Computed values

Crystal  Symmetry  System  Method  Remark  V/N [A^3/atom]  measured
fcc In  -  -  RPBE  -  29.2  In (I4/mmm): volume = 25.49 Å³/atom (diffraction)
LiLaPbP2  Pmmm, no. 47  -0.75% biaxial strain parallel to (001)  PET-OMat-S (machine-learned potential)  -  22.0  -
Sn5C3  P-43m, no. 215  -  PBEsol  -  20.0  -
Al5N4As  I-4, no. 82  -  r²SCAN  -  12.2  -
InSbTe3  Cm, no. 8  -  PBEsol  -  36.2  -
α-MnTe  -  -3% biaxial strain parallel to (0001)  SevenNet-l3i5 (machine-learned potential)  doubtful: it relaxed to a cell whose proportions differ from the given one's by over 8%  22.4  unstrained MnTe (P63/mmc): volume = 25.20 Å³/atom (diffraction)
rhombohedral NiF3  R-3c, no. 167  -  PET-OMat-S (machine-learned potential)  -  11.7  -
HfVO4  Cmmm, no. 65  -0.8% [100] uniaxial strain  SevenNet-0 (machine-learned potential)  -  11.5  -
MgMn4S6  R-3, no. 148  -1.2% biaxial strain parallel to (0001)  PET-OMat-S (machine-learned potential)  -  17.3  -
413 MAX phase Ti4AlN3  -  -  PBEsol  -  11.1  volume = 11.33 Å³/atom (diffraction)
CoPt3Si4  Pm, no. 6  -  PET-OMat-S (machine-learned potential)  -  14.4  -
HfSi5Ge6  C2  -  PBE  -  23.4  -
YScIn2N4  R-3m, no. 166  R-3m configuration, 0% heteroatomic pairs  PET-MAD-S 1.6 (machine-learned potential)  -  12.7  -
ordered Hf0.5Zr0.5O2  P2_1, no. 4  -  PBEsol  -  11.1  -
ScIn3N4  Pm-3m  -  PBE  -  12.7  -
InGaSeTe  R3m  -1% biaxial strain in the (0001) plane  SevenNet-0+D3(BJ) (machine-learned potential)  -  28.9  -
V2Se8I  I422, no. 97  +1.5% [110] uniaxial strain  PBE  -  27.4  -
CrFeNiCu  P4mm, no. 99  -  MACE-MPA-0 (machine-learned potential)  -  11.5  -
Lu4Ti3O12  R-3, no. 148  under 8 GPa pressure  PBEsol  -  10.5  -
ordered Si0.5Sn0.5  Fm-3m, no. 225  -0.75% biaxial strain parallel to (001)  MACE-MPA-0 (machine-learned potential)  -  22.0  -
CdZnS2  R3m  -  PET-MAD-S 1.6+D3(BJ) (machine-learned potential)  -  22.0  -
Mn2Ni2Au2Ge7  C2/m  -  PBE  -  16.5  -
WCu  P4/mmm  -  SevenNet-l3i5 (machine-learned potential)  -  14.1  -
ordered PbS0.5Te0.5  Pmm2, no. 25  -  PBEsol  -  30.5  -